| Formula | Symmetry | Case | Theory | Result | lab value |
|---|---|---|---|---|---|
| Ni8Pd | I4/mmm | - | DFT-PBEsol | min. optical phonon freq. at Γ (imag. as negative) 157.7 cm^-1 | - |
| Ga4P2AsSb | P3m1 | +2% uniaxial strain along [1-100] | SG4 | min. optical phonon freq. at Γ (imag. as negative) 38.92 cm^-1 | - |
| ZnMg5S2Se2Te2 | P1 | - | DFT-PBEsol | min. optical phonon freq. at Γ (imag. as negative) 46.44 cm^-1 | - |
| MgBa2SeO6 | Fm-3m | - | DFT (LDA) | min. optical phonon freq. at Γ (imag. as negative) 142.1 cm^-1 | - |
| Co2SiGe2 | P-3m1 | - | DFT (LDA) | min. optical phonon freq. at Γ (imag. as negative) 146.2 cm^-1 | - |
| HgNa3F6 | R3 | - | BLYP | min. optical phonon freq. at Γ (imag. as negative) 115.1 cm^-1 | - |
| GaB3As3Bi | P3m1 | - | PET-OMAD-S (machine-learned potential) | min. optical phonon freq. at Γ (imag. as negative) 50.89 cm^-1 | - |
| ordered Ca0.5Sr0.5F | R-3m | - | DFT-PBEsol | min. optical phonon freq. at Γ (imag. as negative) 88.20 cm^-1 | - |
| Sc2FeCuCo4C2 | I4/mmm | at 8 GPa | DFT-r2SCAN | min. optical phonon freq. at Γ (imag. as negative) 77.80 cm^-1 | - |
| PbAg2SrCl6 | R-3 | -1.5% [1-100] uniaxial strain | DFT-r2SCAN | min. optical phonon freq. at Γ (imag. as negative) 37.04 cm^-1 | - |
| Sn2NiF6 | P-3 | - | r2SCAN+rVV10 | min. optical phonon freq. at Γ (imag. as negative) 71.29 cm^-1 | - |
| AlGaNP | R3m | -0.5% (0001) biaxial strain | DFT-PBEsol | min. optical phonon freq. at Γ (imag. as negative) 115.8 cm^-1 | - |
| ordered Sc0.2Al0.8N | I-4m2 | - | PET-MAD-S 1.6+D3(BJ) (machine-learned potential) | min. optical phonon freq. at Γ (imag. as negative) 149.6 cm^-1; average lattice thermal conductivity at 300 K 111.3 W m-1 K-1; lattice thermal conductivity perpendicular to the c axis at 300 K 142.1 W m-1 K-1; directionally averaged lattice thermal conductivity at 300 K without isotope scattering 111.4 W m-1 K-1 | - |
| InAgNi4 | Cmmm | - | DFT-r2SCAN | min. optical phonon freq. at Γ (imag. as negative) 96.93 cm^-1 | - |
| Zn2AgCu | Fm-3m | - | PET-OMAD-S (machine-learned potential) | min. optical phonon freq. at Γ (imag. as negative) 119.5 cm^-1 | - |
| Co2ZnSn | Fm-3m | +2.4% biaxial strain in the (110) plane | DFT-PBEsol | min. optical phonon freq. at Γ (imag. as negative) 154.4 cm^-1 | - |
| rock-salt CdO | - | +1.6% (001) biaxial strain | HISS | min. optical phonon freq. at Γ (imag. as negative) 211.6 cm^-1 | - |
| Al3Zn | Cmmm | - | MACE-MPA-0 (machine-learned potential) | min. optical phonon freq. at Γ (imag. as negative) 83.00 cm^-1 | - |
| TiNb2Zr3N6 | P3m1 | - | MACE-MPA-0 (machine-learned potential) | min. optical phonon freq. at Γ (imag. as negative) 80.71 cm^-1 | - |
| Ga2In2AsSbP2 | Pm | under 1 GPa | DFT-PBEsol | min. optical phonon freq. at Γ (imag. as negative) 40.38 cm^-1 | - |
| Bi4CdZnSr4 | Cm | +3.6% (001) biaxial strain | MACE-MPA-0 (machine-learned potential) | min. optical phonon freq. at Γ (imag. as negative) 37.32 cm^-1 | - |
| rock-salt InSe | - | +2.25% (001) biaxial strain | DFT-PBEsol | min. optical phonon freq. at Γ (imag. as negative) 69.81 cm^-1 | - |
| MgAs2 | P21/m | - | DFT-PBEsol | min. optical phonon freq. at Γ (imag. as negative) 39.56 cm^-1 | - |
| ceria (CeO2) | Fm-3m | +1.5% uniaxial strain along [001] | DFT-r2SCAN | min. optical phonon freq. at Γ (imag. as negative) 263.2 cm^-1; average lattice thermal conductivity at 300 K 12.90 W m-1 K-1; lattice thermal conductivity perpendicular to the c axis at 300 K 12.92 W m-1 K-1; c-axis lattice thermal conductivity at 300 K 12.85 W m-1 K-1; directionally averaged lattice thermal conductivity at 300 K without isotope scattering 12.92 W m-1 K-1 | unstrained CeO2 (Fm-3m): thermal conductivity = 12 W/(m K) (300 K, technical insulator ceramic, not fully dense), thermal conductivity = 10.8 W/(m K) (300 K), thermal conductivity = 0.117 W/(cm K) (ceramic, 320.3 K, sintered, density 6.20 g/cm3) |
| A15-type V3Ge | - | -1% [001] uniaxial strain | PET-OMAD-S (machine-learned potential) | min. optical phonon freq. at Γ (imag. as negative) 136.6 cm^-1 | - |
| L10 PdCu | P4/mmm | - | DFT-r2SCAN | min. optical phonon freq. at Γ (imag. as negative) 212.8 cm^-1 | - |
| Ti3WPt2 | P4/mmm | - | DFT-PBEsol | min. optical phonon freq. at Γ (imag. as negative) 74.03 cm^-1 | - |
| FePTe | P21/c | at the lattice parameters of FeAsTe | DFT-PBEsol | min. optical phonon freq. at Γ (imag. as negative) 103.7 cm^-1 | - |
| AlFe3 | Fm-3m | - | MEAM (force field) | min. optical phonon freq. at Γ (imag. as negative) 232.4 cm^-1 | - |
| Ti2GeO | R-3m | - | DFT-HSE06 | min. optical phonon freq. at Γ (imag. as negative) 83.58 cm^-1 | - |
| AuCd-type PtMo | - | -0.8% (010) biaxial strain | MEAM (force field) | min. optical phonon freq. at Γ (imag. as negative) 82.21 cm^-1 | - |
| TlScF6 | R-3 | at 20 GPa | DFT-PBEsol | min. optical phonon freq. at Γ (imag. as negative) -43.49 cm^-1 | - |